First-principles data

ScIn3BN5 [R3m, rhombohedral] by GGA-PBEsol (remark: without LO-TO splitting) => highest-frequency Γ mode without LO–TO splitting 1156 1/cm
MgCdZn2O4 [I-4m2, tetragonal] by MACE-MPA-0 (machine-learned potential) (remark: without LO-TO splitting) => highest-frequency Γ mode without LO–TO splitting 475 1/cm
Na2AuBi [Cmcm, orthorhombic] by GGA-PBEsol (remark: without LO-TO splitting) => highest-frequency Γ mode without LO–TO splitting 184 1/cm
LaBr2 [R3m, rhombohedral], under biaxial strain of +2.4% in the (0001) plane, other dimensions fixed by rVV10 (remark: without LO-TO splitting) => highest-frequency Γ mode without LO–TO splitting 167 1/cm
In3GaSbPAs2 [Cm, monoclinic] by GGA-PBEsol (remark: without LO-TO splitting) => highest-frequency Γ mode without LO–TO splitting 308 1/cm
Ta2NbAsP2 [Amm2, orthorhombic] by MACE-MPA-0 (machine-learned potential) (remark: without LO-TO splitting) => highest-frequency Γ mode without LO–TO splitting 291 1/cm
Mg4STe3 [Amm2, orthorhombic] by GGA-PBEsol (remark: without LO-TO splitting) => highest-frequency Γ mode without LO–TO splitting 304 1/cm
TaW [P4/nmm, tetragonal] by PET-OMAD-S (machine-learned potential) (remark: without LO-TO splitting) => highest-frequency Γ mode without LO–TO splitting 199 1/cm
Sr2OI2 [Ibam, orthorhombic], (100) biaxial strain, ε = +1% by GGA-PBEsol (remark: without LO-TO splitting) => highest-frequency Γ mode without LO–TO splitting 443 1/cm
AuAlS2 [C2/c], -1.5% biaxial strain in the (001) plane by GGA-PBEsol (remark: without LO-TO splitting) => highest-frequency Γ mode without LO–TO splitting 456 1/cm
GeSb2Te4 [R3m], +2.25% shear strain between [1-100] and [0001] by r2SCAN+rVV10 (remark: without LO-TO splitting) => highest-frequency Γ mode without LO–TO splitting 186 1/cm; vs experiment: GeSb2Te4 (alloy, R-3m): highest zone-centre phonon 172.5 cm⁻¹ (film, Raman scattering at 633 nm)
Ba2Rh2Zn [R-3m, rhombohedral], under biaxial strain of -2.4% in the (0001) plane, other dimensions fixed by r²SCAN (remark: without LO-TO splitting) => highest-frequency Γ mode without LO–TO splitting 240 1/cm